{"compound": "YInO3", "space_group": "Pnma", "method": "r2SCAN-L", "volume per atom [Å³/atom]": 13, "experiment": "YInO3 (P63cm): volume 13.86 Å³/atom (diffraction)"}
{"compound": "A15-type V3Ge", "method": "DFT-PBEsol", "volume per atom [Å³/atom]": 13, "experiment": "volume 13.65 Å³/atom (diffraction)"}
{"compound": "AlSnTe3", "space_group": "P-31m", "system": "+1% biaxial strain in the (0001) plane", "method": "DFT (LDA)", "volume per atom [Å³/atom]": 31}
{"compound": "NbPtSi2", "space_group": "P4/nmm", "method": "DFT-HSE06", "volume per atom [Å³/atom]": 15}
{"compound": "AuPt", "space_group": "P-6m2", "method": "N12", "volume per atom [Å³/atom]": 20}
{"compound": "Ga2Al4AsSb5", "space_group": "P3m1", "method": "DFT-r2SCAN", "volume per atom [Å³/atom]": 28}
{"compound": "K2TlTaSe4", "space_group": "I-42m", "method": "r2SCAN+D3(BJ)+SOC", "volume per atom [Å³/atom]": 31}
{"compound": "W2RuNi", "space_group": "Pmm2", "method": "DFT-PBEsol", "volume per atom [Å³/atom]": 14}
{"compound": "BaMg3La2", "space_group": "P4/mmm", "method": "PET-OMAD-S (machine-learned potential)", "volume per atom [Å³/atom]": 33}
{"compound": "Al3B2As5", "space_group": "Imm2", "method": "r2SCANh", "volume per atom [Å³/atom]": 19}
{"compound": "Rb2KAlF6", "space_group": "P-3m1", "method": "mBEEF", "volume per atom [Å³/atom]": 21}
{"compound": "NaPd2", "space_group": "Fd-3m", "method": "DFT-HSE06", "volume per atom [Å³/atom]": 18}
{"compound": "Pb3ZnS4", "space_group": "P4/mmm", "method": "r2SCAN+SOC", "volume per atom [Å³/atom]": 25}
{"compound": "Sc3PdNi2", "space_group": "P4/mmm", "method": "rev-vdW-DF2", "volume per atom [Å³/atom]": 16}
{"compound": "manganese aluminum (MnAl)", "space_group": "P4/mmm", "method": "DFT-r2SCAN", "remark": "doubtful", "volume per atom [Å³/atom]": 14}
{"compound": "Sb2O2S", "space_group": "P2_1/m", "method": "DFT (LDA)", "volume per atom [Å³/atom]": 19}
{"compound": "ordered Zn0.4Cd0.6Te", "space_group": "I-4m2", "method": "DFT-PBEsol", "volume per atom [Å³/atom]": 32}
{"compound": "RbBrF2", "space_group": "R-3m", "method": "vdW-DF-cx", "volume per atom [Å³/atom]": 26}
{"compound": "HfTiVN3", "space_group": "P3m1", "system": "(0001)-plane biaxial strain: -1.6%", "method": "r2SCAN+SOC", "volume per atom [Å³/atom]": 10}
{"compound": "Cu2ZnSiS2Se2", "space_group": "C2", "method": "DFT-r2SCAN", "volume per atom [Å³/atom]": 19}
{"compound": "lithium azide (LiN3)", "space_group": "R-3m", "method": "DFT-r2SCAN", "volume per atom [Å³/atom]": 11}
{"compound": "SiO2", "space_group": "R32", "method": "BKS (force field)", "volume per atom [Å³/atom]": 16, "experiment": "SiO2 (P3121): volume 12.58 Å³/atom (diffraction)"}
{"compound": "B2NP", "space_group": "P-4m2", "system": "(001)-plane biaxial strain: -1%", "method": "PET-OMat-S (machine-learned potential)", "volume per atom [Å³/atom]": 9}
{"compound": "MgPb3Sn2Te6", "space_group": "C2/m", "system": "under 8 GPa pressure", "method": "PET-OMAD-S (machine-learned potential)", "volume per atom [Å³/atom]": 27}